Calculated properties

According to DFT-r2SCAN, MoSi5Sn6 (P3m1) has a V/N of 27.8 Å3/atom.
At the DFT (LDA) level, strontium monoxide (SrO) (P6_3/mmc, No. 194) (initial space group P63/mmc) shows a V/N of 19.4 Å3/atom. As measured, SrO (Fm-3m) has a volume of 17.18 Å³/atom (diffraction).
At the PET-OMat-S+D3(BJ) (machine-learned potential) level, Ga2SeS (Cm, No. 8) shows a V/N of 22.7 Å3/atom.
At the WC level, the La-Ga compound La3Ga2 (I4/mmm, No. 139) shows a V/N of 27.5 Å3/atom.
According to DFT-r2SCAN, SrBa5O2Se4 (C2/m, No. 12) has a V/N of 30.6 Å3/atom.
According to DFT-r2SCAN, Ta2Se3 (tantalum selenide) (P2_1/m, No. 11) ((100) biaxial strain, ε = +2.4%) has a V/N of 21.1 Å3/atom.
At the r²SCAN+rVV10 level, RbTl2NbSe4 (rubidium thallium niobium selenide) (I-42m, No. 121) (at 2 gigapascals) shows a V/N of 29.5 Å3/atom.
At the optB88-vdW level, the Sc-Ni-Pd-In compound ScNiPdIn (F-43m, No. 216) shows a V/N of 16.6 Å3/atom.
According to rigid-ion Morse (force field), SiO2 (Ima2) (remark: doubtful) has a V/N of 19.0 Å3/atom. Measurements on SiO2 (P3221) find a volume of 12.58 Å³/atom (298 K, diffraction).
At the B3LYP level, Pb3CdSnTe5 (lead cadmium tin telluride) (R3m, No. 160) (remark: doubtful: it relaxed to a cell whose proportions differ from the given one's by over 8%) shows a V/N of 37.9 Å3/atom.
According to DFT-PBEsol, the Pd-Mn compound PdMn7 (Fm-3m, No. 225) ((001) biaxial strain, ε = -3%) (remark: doubtful) has a V/N of 10.8 Å3/atom.
According to SevenNet-l3i5 (machine-learned potential), the V-Zn compound V3Zn (Cmmm, No. 65) has a V/N of 13.6 Å3/atom.
At the DFT-HSE06 level, Sr3Ag2Mg2P4 (strontium silver magnesium phosphide) (P-3m1, No. 164) shows a V/N of 23.4 Å3/atom.
According to DFT-PBEsol, the Pt-Ag compound Pt2Ag3 (R-3m, No. 166) has a V/N of 15.8 Å3/atom.
At the DFT (LDA) level, Os2O5 (osmium oxide) (C2/m, No. 12) shows a V/N of 12.5 Å3/atom.
According to HSE06+D3, Li2YScI8 (lithium yttrium scandium iodide) (C2/m, No. 12) has a V/N of 37.0 Å3/atom.
At the DFT-PBEsol level, Hf2TaVC4 (hafnium tantalum vanadium carbide) (Cmmm, No. 65) shows a V/N of 11.0 Å3/atom.
According to r²SCAN-L, TiW3CN3 (Pmm2) has a V/N of 10.2 Å3/atom.
At the r²SCAN+SOC level, PdPtH6 (R-3) (-1.6% biaxial strain in the (10-10) plane) shows a V/N of 8.4 Å3/atom.
According to DFT-PBEsol, scandium orthovanadate (ScVO4) (P2/c, No. 13) (ε_[010] = -1.6%, uniaxial) has a V/N of 9.9 Å3/atom. Experimentally, unstrained ScVO4 (I41/amd) has a volume of 11.72 Å³/atom (diffraction).
At the DFT (LDA) level, ZrAl2Ge (zirconium aluminum germanide) (I4/mmm, No. 139) shows a V/N of 16.7 Å3/atom.
According to vdW-DF, the V-Rh compound VRh (Cmmm, No. 65) has a V/N of 14.2 Å3/atom. In the lab, VRh (P4/mmm) shows a volume of 13.58 Å³/atom (diffraction).
At the DFT-r2SCAN level, FrK2TaO4 (francium potassium tantalum oxide) (I-42m, No. 121) shows a V/N of 22.0 Å3/atom.
According to DFT (LDA), CdAg2GeSe3Te (Cm, No. 8) ((010) biaxial strain, ε = -0.8%) has a V/N of 26.0 Å3/atom.